First-principles data

Q: What does DFT-PBEsol give for indium tantalate (InTaO₄) (Cmcm)?
A: The K0 is 71 GPa.
When InTaO4 (P2/c) is measured, the bulk modulus is 179 GPa (powder, X-ray diffraction under pressure).

Q: What does r²SCAN+SOC give for In₄NAs₃ (P3m1)?
A: The calculated bandgap energy is 0.00 eV.

Q: What does DFT-PBEsol give for Co₄InNi (P6̄m2)?
A: The lowest zone-center optical phonon frequency (negative if imaginary) is 67.27 1/cm.

Q: What does DD-r²SCANH give for CCl₃F₃Ge (C2/m)?
A: The calculated minimum direct band gap is 9.298 eV.

Task: estimate the WC result for Hg2Sn4Se5Te (P3m1).
Answer: calculated bandgap energy 0.00 eV

Task: estimate the DFT-PBEsol result for zircon-type lutetium orthovanadate (ε_[110] = +0.5%, uniaxial).
Answer: volume 12.7 A^3/atom
Measurements on unstrained LuVO4 (I41/amd) find a volume of 12.80 Å³/atom (298 K, diffraction).

Task: estimate the hybrid DFT (HSE06) result for Sc₂Ru₃Co (R3̄m) (ε_[0001] = +2%, uniaxial).
Answer: calculated bandgap energy 0.00 eV

Task: estimate the DFT-PBEsol result for Ba₂CdH₆ (I4/mmm).
Answer: volume 14.2 A^3/atom